DFT results

Formula; Symmetry; Case; measured; Method; Remark; Result
HfMoSi4 (hafnium molybdenum silicide); F222; -; -; MACE-MPA-0 (machine-learned potential); -; formation energy per atom -0.4 eV atom⁻¹
Pb2SeSO6; Pm; biaxially strained by -1% in the (010) plane; -; optB86b-vdW; -; theoretical smallest valence-to-conduction band gap at the same k-point 3.045 eV
Rb2MnTe2; Ibam; at 2 GPa; -; DFT (PBE); -; magnetic moment per atom 1.0 μB/atom
carbon; Fmmm; +3% [010]/[001] shear strain; -; rVV10; -; "strain energy -0.054 meV atom⁻¹; shear component of the stress tensor -0.069 GPa"
ZrSiO4; Pmma; -; ZrSiO4 (I41/amd): volume = 10.97 Å³/atom (diffraction); DFT-LDA; -; cell volume per atom 23 A^3/atom
ordered InTe0.5Se0.5; -; free-standing 2D crystal; -; PW91; doubtful; EA 4.3 eV
AuSbTe2O8; P2; in the unit cell of AuSbW2O8; -; DFT (PBEsol); -; "average nearest-neighbor distance ⟨dNN⟩ 1.989 Å; avg. NN distance at the Te site (6 neighbors) 1.993 Å"
zinc-blende gallium bismuthide; -; +1.6% strain applied along the [001] axis; -; WC; -; theoretical band gap 0.0 eV